Volume, by material and method

C18H4F10N2O (P1)
- calculated, r²SCAN+rVV10: 11 Å³/atom
- experiment: 12.02 Å³/atom (293 K, diffraction)

HfIr3 (Pm-3m)
- calculated, DFT-PBEsol: 15.07 Å³/atom
- calculated, DFT-PBE: 15.58 Å³/atom
- calculated, DFT-r2SCAN: 15.31 Å³/atom
- experiment: 15.23 Å³/atom (diffraction)
- experiment: 15.13 Å³/atom (diffraction)

Sr2CuMnO3S (P4/nmm)
- calculated, DFT-r2SCAN: 14.67 Å³/atom
- experiment: 14.63 Å³/atom (diffraction)

ZnIn2S4 (P63mc)
- calculated, r²SCAN+D3(BJ): 22.68 Å³/atom
- calculated, PET-OMat-S+D3(BJ) (machine-learned potential): 22.74 Å³/atom
- calculated, DFT (LDA): 21.65 Å³/atom
- experiment: 22.63 Å³/atom (diffraction)

P (P-1)
- calculated, HSE06+D3: 22.99 Å³/atom
- experiment: 26.47 Å³/atom (158 K, diffraction)

Sr9Cu2Zn4O14 (C2/m)
- calculated, DFT-HSE06: 15.45 Å³/atom
- calculated, DFT-r2SCAN: 15.39 Å³/atom
- experiment: 15.44 Å³/atom (diffraction)

LiMnVO4 (Cmcm)
- calculated, DFT-r2SCAN: 11.13 Å³/atom
- calculated, DFT-PBE: 11.38 Å³/atom
- calculated, DFT-HSE06: 11.32 Å³/atom
- experiment: 11.45 Å³/atom (297 K, diffraction)

Zr3GeO8 (I-42m)
- calculated, DFT-PBEsol: 10.86 Å³/atom
- calculated, DFT (LDA): 10.57 Å³/atom
- calculated, DFT-HSE06: 10.89 Å³/atom
- experiment: 10.91 Å³/atom (diffraction)

Sr5Al9 (R-3m)
- calculated, DFT-r2SCAN: 25.23 Å³/atom
- calculated, DFT-PBE: 25.34 Å³/atom
- calculated, PET-OMAD-S (machine-learned potential): 24.51 Å³/atom
- experiment: 25.47 Å³/atom (diffraction)

Rb2IrF6 (P-3m1)
- calculated, DFT-PBE: 17.71 Å³/atom
- calculated, DFT-r2SCAN: 16.25 Å³/atom
- calculated, SevenNet-0 (machine-learned potential): 17.71 Å³/atom
- experiment: 16.45 Å³/atom (296 K, diffraction)

Ba2Ag2CoO2Se2 (I4/mmm)
- calculated, PET-OMat-S (machine-learned potential): 20.63 Å³/atom
- calculated, DFT-r2SCAN: 20.05 Å³/atom
- calculated, DFT-PBEsol: 18.99 Å³/atom
- experiment: 19.85 Å³/atom (298 K, diffraction)

Ba5Ru2O9Cl2 (P63/mmc)
- calculated, r²SCAN+rVV10: 20.2 Å³/atom
- calculated, DFT-r2SCAN: 20.53 Å³/atom
- experiment: 20.60 Å³/atom (diffraction)